First-principles data

With PBEsol, we obtain for LaAgPb$_5$ [P4/mmm, tetragonal] (+1.5% equibiaxial strain in (001), other strain components zero) an electronic density of states near the Fermi level (within about 0.2 eV) of 0.460 states/eV per atom and an average in-plane stress (tensile positive) of 1.472 GPa.
Calculations on Fe$_6$PtNi [P4/mmm, tetragonal] (ε$_{biax}$ = -2% in the (001) plane) with PBEsol yield an electronic density of states near the Fermi level (within about 0.2 eV) of 1.024 states/eV per atom, a spin polarisation of the electronic states near the Fermi level of -52.91 % and a max. atomic spin moment m$_s$ of 2.636 μB.
With MACE-MPA-0+D3(BJ) (machine-learned potential), we obtain for Bi$_2$OSI$_2$ [P$\bar{4}$m2, tetragonal] (remark: without LO-TO splitting) a highest-frequency Γ mode without LO–TO splitting of 325 cm^-1.
With PET-OMat-S (machine-learned potential), we obtain for Fe3Pd2 [I4/mmm] a compression modulus of 157 GPa.
With GLLB-SC, we obtain for InNbC$_2$ [P6$_3$mc, hexagonal] a hole conductivity effective mass (directional harmonic mean) of 0.679 mₑ.
With PBE, we obtain for Pd an electronic density of states near the Fermi level (within about 0.2 eV) of 2.261 states/eV per atom and an average electron speed at the Fermi level of 2.729 10⁵ m/s.
With MACE-MPA-0 (machine-learned potential), we obtain for Ba3Ag2 [R-3] (+2% uniaxial strain along [11-20]) an average volume per atom of 42.0 Å^3/atom.
Calculations on LuPt$_5$ [P6/mmm, hexagonal] with PET-OMat-S (machine-learned potential) yield a heat of formation of -0.65 eV per atom.
With r2SCAN, we obtain for Hf$_2$ZrNbSi$_4$ [Pmm2, orthorhombic] an average volume per atom of 17.3 Å^3/atom.
With PET-OMat-S (machine-learned potential), we obtain for NiCu2Li [P4/mmm] an average volume per atom of 11.4 Å^3/atom.
Calculations on InGa$_2$AlO$_6$ [R3, rhombohedral] (ε$_{biax}$ = +1.2% in the (0001) plane) with SevenNet-0 (machine-learned potential) yield an average volume per atom of 10.6 Å^3/atom.
Calculations on cubic BaF$_2$ [Fm$\bar{3}$m, cubic] with SevenNet-0 (machine-learned potential) yield a minimum optical phonon frequency ω$_{min}$ at the Γ point (imaginary modes negative) of 167.9 cm^-1.
With PBEsol, we obtain for Ga$_4$AlPAs$_4$ [R3m, rhombohedral] (ε$_{biax}$ = -2% in the (0001) plane) a computed bandgap energy of 0.93 eV.
Calculations on AgCNS [P6$_3$mc, hexagonal] with PET-MAD-S 1.6 (machine-learned potential) yield an average volume per atom of 23.0 Å^3/atom. When AgCNS (C2/c) is measured, the volume is 18.00 Å³/atom (293 K, diffraction).
With PBE, we obtain for Sc$_2$GaN$_3$ [P$\bar{3}$m1, trigonal] (ε$_{biax}$ = -0.75% in the (0001) plane) an average volume per atom of 10.8 Å^3/atom.
Calculations on HgSiO$_3$ [C2/m, monoclinic] (at 4 gigapascals) with MACE-MPA-0 (machine-learned potential) yield an average volume per atom of 11.6 Å^3/atom.